DFT results

When AgPtCu2 (P2/c) (2 + 2 superlattice) is calculated with PET-OMat-S (machine-learned potential), the K0 is 144 GPa. We ran r2SCAN on monoclinic PbSi5 (P21/m) and found that its mass density is 4.223 g/cm^3, its average distance from each atom to its closest neighbor is 2.395 Å, its unit-cell parameter a is 6.970 Å, its lattice parameter b is 3.997 Å, its c is 9.813 Å and its lattice angle β of the conventional cell is 90.40 °. We ran HSE06 on VRh (P4/mmm) and found that its calculated band gap Eg is 0.00 eV. When orthorhombic Fe3Pt (Pmmn) is calculated with PET-OMat-S (machine-learned potential), the K0 is 105 GPa. When tetragonal LaCuAuGaGe (P-4m2) (2 + 2 superlattice) is calculated with BLYP, the average DOS within approximately ±0.4 eV of the Fermi level is 0.410 states/eV per atom. We ran r2SCAN on monoclinic LaAlTe2 (Pm) and found that its average volume per atom is 29.7 Å^3/atom. When tetragonal Y4CdPdAg2 (P4/nmm) (2 + 2 superlattice) is calculated with SCAN, the average DOS within approximately ±0.4 eV of the Fermi level is 0.615 states/eV per atom. When orthorhombic PNCl2 (Cmc21) is calculated with HSE06+D3, the average volume per atom is 24.2 Å^3/atom. Measurements on PNCl2 (Pnma) find a volume of 22.48 Å³/atom (120 K, diffraction). When orthorhombic CsRbCaMgSb2 (Pmm2) (1 + 1 superlattice) is calculated with r2SCAN, the formation energy per atom is -0.86 eV per atom. We ran PBEsol on PdPt2NiSiGe (P3m1) (3 + 3 superlattice) and found that its formation energy per atom is -0.51 eV per atom. When ZnSe is calculated with PBEsol, the unit-cell parameter a is 5.638 Å, the mass density is 5.350 g/cm^3, the average distance from each atom to its closest neighbor is 2.441 Å and the average distance from Zn to its 4 nearest neighbors is 2.441 Å. As measured, it has a = 5.669 Å (cubic) and a density of 5.28 g/cm³ (sphalerite). We ran MACE-MPA-0 (machine-learned potential) on orthorhombic Pt2Rh2CuAl3 (Pmmm) (1 + 1 superlattice) and found that its average volume per atom is 13.9 Å^3/atom. We ran HSE06 on tetragonal SrLi2O2 (I41/amd) and found that its mass density is 3.252 g/cm^3, its average distance from each atom to its closest neighbor is 1.942 Å, its unit-cell parameter a is 5.229 Å, its c is 9.974 Å and its average distance from Li to its 2 nearest neighbors is 1.803 Å. When tetragonal Co2Ir2Rh (P4/m) (1 + 1 superlattice) is calculated with PET-OMat-S (machine-learned potential), the K0 is 209 GPa. When orthorhombic MoP2 (Cmc21) is calculated with vdW-DF-C09, the average DOS within approximately ±0.4 eV of the Fermi level is 0.182 states/eV per atom. When orthorhombic Cr4Fe2AlGa (Pmmm) (1 + 1 superlattice) is calculated with r2SCAN, the formation energy per atom is 0.17 eV per atom. We ran PBEsol on tetragonal Ce2Se2BrCl (P-4m2) (1 + 1 superlattice) and found that its net magnetization is 0.32 μB per atom. We ran LAK on CoNiSi2 (Pmn21) (2 + 2 superlattice) and found that its average DOS within approximately ±0.4 eV of the Fermi level is 0.377 states/eV per atom. When ZrCl2Br2 (P2/c) is calculated with rev-vdW-DF2, the average volume per atom is 30.1 Å^3/atom. We ran rSCAN on trigonal ordered Mo0.5W0.5Al5 (P312) (1 + 1 superlattice) and found that its formation energy per atom is -0.23 eV per atom. When orthorhombic ordered Sr1.5Ca1.5Zn (Pmmm) (1 + 1 superlattice) is calculated with PBEsol, the formation energy per atom is -0.08 eV per atom. We ran rVV10 on orthorhombic ScCoB2 (Amm2) and found that its average DOS within approximately ±0.4 eV of the Fermi level is 0.671 states/eV per atom. We ran PET-OMAD-S (machine-learned potential) on orthorhombic LaYScGaC (Pmmm) (1 + 1 superlattice) and found that its formation energy per atom is -0.40 eV per atom. We ran MACE-MPA-0 (machine-learned potential) on trigonal PdCuIn2Bi (P3m1) and found that its formation energy per atom is -0.12 eV per atom. When tetragonal LaAu2Sn2 (P4/nmm) is calculated with OFR2 (remark: doubtful: it includes the strain energy of another functional's geometry), the formation energy per atom is -0.65 eV per atom. When monoclinic V2CoIrNi2Si6 (Pc) (2 + 2 superlattice) is calculated with MACE-MPA-0 (machine-learned potential), the K0 is 152 GPa. We ran PBEsol on hexagonal SrHgBi (P63mc) and found that its calculated band gap Eg is 0.00 eV. We ran LDA on TaTiMn4B2 (Amm2) (1 + 1 superlattice) and found that its average DOS within approximately ±0.4 eV of the Fermi level is 0.879 states/eV per atom and its largest on-site spin moment is 0.000 Bohr magnetons. We ran rSCAN on hexagonal VNiSi (P63/mmc) and found that its average DOS within approximately ±0.4 eV of the Fermi level is 0.911 states/eV per atom. We ran MACE-MPA-0 (machine-learned potential) on CoPdSi2 (Pmn21) (2 + 2 superlattice) and found that its formation energy per atom is -0.52 eV per atom. When hexagonal Ti2CuAl3 (P-6m2) is calculated with PBEsol, the formation energy per atom is -0.35 eV per atom. When monoclinic ordered Mo0.5W0.5Fe3 (C2/m) (2 + 2 superlattice) is calculated with r2SCAN (remark: doubtful), the average distance from Mo to its 14 nearest neighbors is 2.716 Å and the average distance from W to its 14 nearest neighbors is 2.716 Å.